## K3MnGa2O6(OH)4 (C2)
r²SCAN results
compression modulus: 23 GPa

## Mg<sub>3</sub>Al<sub>2</sub>Si<sub>3</sub>O<sub>12</sub> (Ia-3d)
r²SCAN results
compression modulus: 175 GPa
measured: bulk modulus = 176.6 GPa (pyrope, adiabatic)

## PbSn<sub>3</sub>Se<sub>4</sub> (Pm-3m)
r²SCAN+rVV10 results
compression modulus: 55 GPa

## SiF<sub>4</sub> (I-43m)
r²SCAN+D4 results
compression modulus: 11 GPa

## CaSnO3 (Pnma)
r²SCAN results
compression modulus: 166 GPa
measured: bulk modulus = 167.2 GPa (powder, ultrasonic interferometry)

## AsSe<sub>2</sub> (P-1)
r²SCAN+rVV10 results
compression modulus: 14 GPa

## IrMoO<sub>6</sub> (Pn-3)
r²SCAN+U results
compression modulus: 53 GPa

## V<sub>3</sub>Mn<sub>2</sub>Fe (Cmmm)
r²SCAN results
compression modulus: 100 GPa

## triclinic Ti₂Al₂YLuSr₂O₁₂ (P1, #1)
r²SCAN results
compression modulus: 194 GPa

## V<sub>9</sub>Os<sub>3</sub>Ir<sub>2</sub>B<sub>22</sub> (P-6m2)
r²SCAN results
compression modulus: 305 GPa

## Th<sub>2</sub>ScCPO<sub>2</sub> (R3m)
r²SCAN results
compression modulus: 141 GPa

## RhSb (Pnma)
r²SCAN results
compression modulus: 147 GPa